First-principles data

formula & symmetry & case & method & remark & result & expt. \\
\hline
beta-Ga2O3 & C2/m & As on O's site, threefold (two tetrahedral Ga neighbors) O site, charge -1, As relaxed off the site, no free-carrier scattering, 1e20 defects/cm³ & HSE06 (partly with r2SCAN force constants) + T-matrix and Boltzmann transport & the same calculation in r2SCAN missed its lab check on dopants that give free carriers & mean phonon-defect scattering rate from the mass change alone (1.5 THz) 0.31 ns⁻¹; mean phonon-defect scattering rate from the mass change alone (2 THz) 1.4 ns⁻¹; mean phonon-defect scattering rate from the mass change alone (3 THz) 10 ns⁻¹; mean phonon-defect scattering rate from the mass change alone (4 THz) 21 ns⁻¹; mean phonon-defect scattering rate from the mass change alone (6 THz) 11 ns⁻¹ & - \\
HNMe2 adsorbed on hydroxylated α-Al2O3(0001), with 15.3 bridging OH per nm² & - & coverage 0.73 × 10¹⁴ cm⁻², molecular state & HSE06-D3//r2SCAN+rVV10 & not checked against measurements & adsorption energy (negative if bound) -0.65 eV & - \\
acid hydrolysis of the Si–O bond in the SiO$_2$ cluster model Si(OH)$_3$-OSi(OH)$_3$ by aqueous H$_3$O⁺ & - & 1 further explicit water, etchant at 1 mol/L, associative path & ωB97M-V/SMD//B3LYP-D4 & this method missed its lab check; with so few waters the separated reactants lie too high, so the etchant seems too reactive & Gibbs energy barrier at 25 °C (largest rise from the reactants or any minimum reached first) 83.0 kJ/mol; log10 of the Eyring rate per bond in s⁻¹ (25 °C, 1 mol/L of etchant) -1.8; log10 of the second-order Eyring rate constant per bond in L mol⁻¹ s⁻¹ (25 °C, dilute limit) -1.8 & - \\
amorphous HfO$_2$ with a surface OH density of 6.7 nm⁻² & - & surface O atom (bonded to 2 H and Hf; donating an H bond to Cl, donating an H bond to O; 1.1 Å below the adsorbate-free surface's top heavy atom) beside intact adsorbed MoOCl4, coverage 0.84 × 10¹⁴ cm⁻² & r2SCAN on r2SCAN+rVV10 geometries & one small patch, and a learned potential made the glass; at best metastable, as a reacted form is lower; a bond of the surface opens & Bader charge of O (ground state) -1.45 e; Bader charge of O (with the core hole, counting its charge) -0.89 e & - \\
Heusler Ni2HfAl & Fm-3m & - & r²SCAN & not checked against measurements & squared Drude plasma energy 22.6 eV² & - \\
α-cristobalite SiO$_2$(101) (4.9 single silanols/nm²) & - & ordered monolayer of the silanetriol C11H26O4Si (O-H* + R-Si(OH)3 → O-Si(OH)2R* + H2O, R = 11-hydroxyundecyl), molecules packed at 4.9 per nm², 2 to a cell & r2SCAN+rVV10 on rev-vdW-DF2 geometries & this kind of calculation missed its lab check; such changes were mostly too negative; the silanes aren't cross-linked & change in work function on coating (the step in the vacuum level, with no band bending) 1.12 eV & - \\
HCl on the GaN(0001) surface with 3/4 ML NH$_2$ and 1/4 ML NH$_3$ on the top Ga atoms & - & coverage 0.95 × 10¹⁴ cm⁻², molecular state & HSE06-D3//r2SCAN+rVV10 & not checked against measurements; the slab has an unscreened polarization field; at best metastable, as a reacted form is lower in r2SCAN+rVV10 & adsorption energy (negative if bound) -0.16 eV & - \\
w-GaN:Sb with Sb at 16.7% of cation sites & - & unstressed, disorder represented by a single Ga$_{40}$Sb$_8$N$_{48}$ quasirandom cell & r2SCAN+rVV10 & not checked against measurements; the gap is narrow, which makes responses unsure & longitudinal sound speed along c at open circuit 7.00 km/s & - \\
gaseous PBr3 & - & - & PBE0-D3(BJ) & - & dipole moment 0.32 D; HOMO energy -7.86 eV; calculated HOMO-LUMO gap 5.73 eV; zero-point energy 9.5 kJ/mol; standard entropy at 298 K 346 J/(mol K); harmonic wavenumber of the strongest infrared band 403 cm-1 & - \\
gas-phase ion-pair formation e⁻ + AlMe2(SiH3) → AlMe(SiH3)⁺ + CH3⁻ + e⁻ & - & - & CCSD(T)//ωB97X-D3(BJ) & not checked against measurements & thermochemical threshold energy at 0 K 9.61 eV & - \\
amorphous SiCN:H with a hydrogen content of 21 at.% (simulation cell Si$_{46}$N$_{32}$C$_{26}$H$_{28}$) & - & one Ar atom, transition state of the bottleneck hop in one glass model, through a ring of 9 Si, 4 C and 5 N, centred 1.34 Å from the closest atom of the undistorted host, tightest contact 2.05 Å from guest Ar to host H & r2SCAN+rVV10 & the glass is a bond-switching model & harmonic wavenumber of the guest with the glass held still (highest mode) 270 cm-1; harmonic wavenumber of the guest with the glass held still (2nd highest mode) 210 cm-1 & - \\
CoAl & Pm-3m & free-standing 0.45 nm diameter [100] nanowire, 4 atoms per repeat, as Al2Co2 & PBEsol & not checked against measurements & excess energy over the bulk crystal (0 K) 1.836 eV/atom; excess energy per nominal surface area (0 K) 2.94 J/m² & - \\
amorphous InGaZnO$_4$ with a low mass density of 5.53 g cm⁻³ & - & Zn atom (neighbours O at 1.89, 1.89 and 1.91 Å; nearest metal Ga at 2.99 Å; 2.59 Å from the defect) at an O vacancy (charge +2; the missing O was bonded to 2 In and 1 Zn; nearest metals In at 2.2 Å, In at 2.4 Å, Zn at 2.6 Å, Zn at 3.7 Å and Zn at 3.7 Å) & r²SCAN & not checked against measurements; a learned potential made the glass; without the cell's charged background, about 0.2 eV higher per unit of positive charge; with the core hole its sign may differ & initial-state Zn 1s binding-energy shift (relative to its element's mean in the defect-free film) 0.79 eV; initial-state Zn 1s binding-energy shift (relative to the same atom without the defect) 1.11 eV & - \\
c-indium oxide & - & substitutional Cr on the In site (Cr$_\text{In}$), charge 0, spin 3/2, on the In site with 6 O at a mean 2.18 Å, about S6 symmetry, nucleus: O with 1 Cr at 2.05 Å and 3 In at 2.16 to 2.23 Å, 2.05 Å from the atom with the most spin, mean of 6 alike & HSE06 & - & net p spin on the atom (in its PAW sphere) -0.015 electrons & - \\
gas-phase TeO$_2$F$_2$ fragmenting into TeOF$_2$ and atomic oxygen & - & - & r2SCAN-D4//ωB97X-D3(BJ) & not checked against measurements & bond dissociation energy at 0 K 1.97 eV & - \\
clean molybdenum (110) surface & - & diethylzinc adsorbed on a full inhibitor layer of (dimethylamino)trimethylsilane (bound by SiMe3(NMe2) → SiC5H14N* + ½ H2; 2.0 per nm²), less one molecule per cell,, 1.54 nm² of surface per supercell & transition-state theory on r2SCAN+rVV10 & not checked against measurements; with estimated vibrations & Arrhenius activation energy of molecular desorption (250 °C) 2.05 eV; log10 of the prefactor of molecular desorption in s⁻¹ (250 °C) 17.8; log10 of the rate constant of molecular desorption in s⁻¹ (150 °C) -6.6; log10 of the rate constant of molecular desorption in s⁻¹ (250 °C) -2.0; log10 of the rate constant of molecular desorption in s⁻¹ (350 °C) 1.2 & - \\
BN & F-43m & As migration by the vacancy mechanism, path: the lowest for long-range travel, on N's site, paired with a vacancy of N, charge +1 & HSE06 & not checked against measurements & lowest principal value of the saddle's elastic dipole less the ground state's orientation average (positive if it expands the crystal) -9.3 eV; middle principal value of the saddle's elastic dipole less the ground state's orientation average (positive if it expands the crystal) -0.9 eV; highest principal value of the saddle's elastic dipole less the ground state's orientation average (positive if it expands the crystal) 37.6 eV & - \\
gaseous CoCl2(NH3) & - & name: amminedichlorocobalt & binary-encounter-Bethe (BEB) theory on Hartree-Fock orbitals with an ωB97M-V threshold & not checked against measurements; Hartree-Fock's electronic state may differ from DFT's & total electron-impact ionization cross section at 10 eV 0.0442 Å²; total electron-impact ionization cross section at 12 eV 0.452 Å²; total electron-impact ionization cross section at 15 eV 2.15 Å²; total electron-impact ionization cross section at 20 eV 4.77 Å²; total electron-impact ionization cross section at 30 eV 8.41 Å²; total electron-impact ionization cross section at 50 eV 11.5 Å² & - \\
wurtzite beryllium oxide & - & oxygen–beryllium divacancy (Va$_\text{O}$–Va$_\text{Be}$), charge 0, atom: Be with 4 O at 1.56 to 1.70 Å, 2.6 Å from the defect & HSE06 ΔSCF on r2SCAN geometries & such values missed their lab check, which had only other elements & core-level Be 1s binding-energy shift (relative to the perfect crystal) -0.71 eV & - \\
Si$_{0.5}$Ge$_{0.5}$(100)-(2×1) with its dimer atoms each bearing one F & - & etch step F2(g) → F (on a further Ge and a further Si) + F (on the site's own Si), with the surface's Ge-Si parted (the first reaction of F2 near the Si-Ge dimer bond of (*Ge)2(*GeF)SiF), site with one Ge atom initially bonded to one F (1.74 Å) and three Si (2.40, 2.41, 2.46 Å), 1.22 nm² surface cell & rev-vdW-DF2//r2SCAN+rVV10 & r2SCAN+rVV10 missed its lab check on barriers; another bond may react more easily; one random arrangement of the alloy; the saddle may be that of another motion & activation barrier (from the adsorbed state) 0.04 eV; transition-state energy (relative to the separated reactants) -0.09 eV; reverse barrier 6.59 eV; overall barrier (largest rise from any state to a later one) 0.04 eV & - \\
C15 ZrZn2 & Fd-3m & - & rev-vdW-DF2 & - & volume 16.6 Å³ per atom & volume = 16.86 Å³/atom (diffraction) \\
Co(iPr-dad)2/SiH$_3$Cl thermal ALD process for CoSi on CoSi(100) with mixed Co/Si termination & - & doses: 10 Pa for 2 s then 100 Pa for 10 s, with 5 s purges, iPr-dad: 1,4-diisopropyl-1,4-diazabutadiene & a mean-field microkinetic model on r2SCAN+rVV10//rev-vdW-DF2 (worse than guessing on published processes) & this model missed its lab check; growth from the precursor alone may be false; the model has no sink for the precursor's carbon, so any that stays limits growth; the slab's lower magnetic state isn't used; no growth of CoSi, with solid Si3N4 favoured; that may be false, as this functional puts deposition too far uphill & net Co growth per cycle (100 °C) 0.00 atoms/nm²; net Si growth per cycle (100 °C) 0.00 atoms/nm²; net Co growth per cycle (200 °C) 0.00 atoms/nm²; net Si growth per cycle (200 °C) 0.00 atoms/nm² & - \\
amorphous In-Ga-O with In:Ga = 1:5 & - & metal with a share of the trapped electrons at an O vacancy (charge 0) & r²SCAN & such values missed their lab check; a learned potential made the glass; some sites include a lasting rearrangement of the glass & size of the quadrupole coupling C_Q of ⁷¹Ga (mean over 12 sites where that is Ga) 22.4 MHz; size of the quadrupole coupling C_Q of ⁷¹Ga (lowest of 12 sites where that is Ga) 9.2 MHz; size of the quadrupole coupling C_Q of ⁷¹Ga (highest of 12 sites where that is Ga) 34.0 MHz; scatter (1σ) of the size of the quadrupole coupling C_Q of ⁷¹Ga (over 12 sites where that is Ga) 7.9 MHz; size of the quadrupole coupling C_Q of ⁷¹Ga (mean over the 8 sites where it's bonded to 3 O) 23.2 MHz; size of the quadrupole coupling C_Q of ⁷¹Ga (mean over the 4 sites where it's bonded to 4 O) 20.8 MHz & - \\
germanium (Ge) & Fd$\bar{3}$m, no. 227 & Zn dopant on the Ge lattice site at the Shockley partial with 30° between its line and Burgers vector, Burgers vector 1/6⟨112⟩, line along ⟨110⟩, glide plane (111), core structure: glide set, with its core atoms paired along the line, one defect per 16.1 Å of line & HSE06 on r2SCAN geometries & the same calculation in r2SCAN missed its lab check in Si; an electronic state is unsure & binding energy to the dislocation (positive if they attract, Fermi level 0.11 eV above the valence band) 0.69 eV; binding energy to the dislocation (positive if they attract, Fermi level 0.61 eV above the valence band) 0.41 eV & - \\
the gas-phase reaction HfCp2Me2 → HfCpMe2 + Cp & - & - & a collision-limit estimate on CCSD(T)//PBE0-D3(BJ) & not checked against measurements & log10 of an upper bound on the high-pressure rate constant in s⁻¹ (200 °C) -27.2; log10 of an upper bound on the high-pressure rate constant in s⁻¹ (300 °C) -18.7; log10 of an upper bound on the high-pressure rate constant in s⁻¹ (400 °C) -12.8 & - \\
w-aluminum nitride & - & substitutional Sn on the Al site (Sn$_\text{Al}$), [defect] = 1×10²⁰ cm⁻³, q = +1, ignoring scattering from mobile carriers & r2SCAN + T-matrix and Boltzmann transport & this method missed its lab check on dopants that give free carriers & mean phonon-defect scattering rate from the mass change alone (2 THz) 1.8 ns⁻¹; mean phonon-defect scattering rate from the mass change alone (3 THz) 17 ns⁻¹; mean phonon-defect scattering rate from the mass change alone (4 THz) 150 ns⁻¹; mean phonon-defect scattering rate from the mass change alone (6 THz) 150 ns⁻¹; mean phonon-defect scattering rate from the mass change alone (8 THz) 58 ns⁻¹; mean phonon-defect scattering rate from the mass change alone (12 THz) 69 ns⁻¹ & - \\
CH$_2$N_ads → HCN_ads + H_ads on aluminum-terminated Al$_3$Ta(110) & - & - & rev-vdW-DF2 & - & C-H distance in the transition state (breaking bond) 1.88 Å; magnitude of the transition state's imaginary frequency (rigid slab) 759 cm-1; net Bader charge on the adsorbate in the transition state -2.30 e; zero-point correction to the forward barrier -0.20 eV & - \\
vacuum-separated ZrO$_2$ (001) slab containing 2 cation layers and constructed from the monoclinic structure (space group P21/c) & - & with 2 adsorbed H$_2$O per face in a 27 Å² surface unit cell & r2SCAN+rVV10 & not checked against measurements & effective coordination number in cation layer 1 (counted from the surface, mean of both faces) 6.6 & - \\
gas-phase ion-pair formation e⁻ + VCp2 → VCp⁺ + Cp⁻ + e⁻ & - & - & PBE0-D3(BJ)//ωB97X-D3(BJ) & not checked against measurements & thermochemical threshold energy at 0 K 8.87 eV & - \\
gaseous CrOCl2 & - & name: dichlorooxochromium & ωB97M-V//ωB97X-D3(BJ) & not checked against measurements; spin-contaminated & vertical ionization energy 10.96 eV; anion vertical detachment energy 3.49 eV & - \\
amorphous multicomponent oxide with In, Ga and Zn cations in a mole ratio of 2:1:1 & - & O atom (bonded to 1 In and 2 Ga at 1.82 to 2.11 Å), quenched structure 3, no defects & r2SCAN with semicore states & such values missed their lab check; a learned potential made the glass & quadrupole coupling C_Q of ¹⁷O 3.37 MHz & - \\
BBr$_3$ + Si$_2$H$_6$ → BHBr$_2$ + SiH$_3$SiH$_2$Br (gas-phase ligand exchange) & - & - & transition-state theory with Eckart tunneling on PBE0-D3(BJ)//ωB97X-D3(BJ) & not checked against measurements & log10 of the rate constant in cm³ molecule⁻¹ s⁻¹ (100 °C, high-pressure limit) -23.5; log10 of the rate constant in cm³ molecule⁻¹ s⁻¹ (200 °C, high-pressure limit) -21.6; log10 of the rate constant in cm³ molecule⁻¹ s⁻¹ (300 °C, high-pressure limit) -20.3; log10 of the rate constant in cm³ molecule⁻¹ s⁻¹ (400 °C, high-pressure limit) -19.4 & - \\